Calculated properties

- Tl₂HgSe₄ [Cmc2₁]: r2SCAN+rVV10 mean atomic volume 29 A^3/atom
- La₄O₄S₃ [Amm2]: HSE mean atomic volume 20 A^3/atom
- CaZn₂Sn₂ [I4/mmm]: r²SCAN mean atomic volume 23 A^3/atom
- Co₂FeO₃F [Ima2]: r2SCAN+U+rVV10 mean atomic volume 11 A^3/atom
- lithium metavanadate (LiVO₃) [P2₁/m], without spin polarization: r²SCAN mean atomic volume 10 A^3/atom
- HfCuIn [F-43m]: GGA-PBE mean atomic volume 20 A^3/atom
- Tl2Se [Cmc21]: r2SCAN+rVV10 mean atomic volume 32 A^3/atom
- YBe2C2 [P-3m1]: r²SCAN mean atomic volume 11 A^3/atom
- SrMgMn₂O₆ [Pmn2₁]: r2SCAN+U mean atomic volume 10 A^3/atom
- silicon dioxide (SiO₂) [I-4m2]: GGA-PBE mean atomic volume 21 A^3/atom [experimental value: SiO2 (P3221): volume 12.55 Å³/atom (diffraction)]
- Cs₃SbSe₄ [I-43m], without spin polarization: GGA-PBE mean atomic volume 43 A^3/atom
- RbSnF₃ [R3m]: r²SCAN mean atomic volume 21 A^3/atom [experimental value: RbSnF3 (P21/c): volume 20.64 Å³/atom (296 K, diffraction)]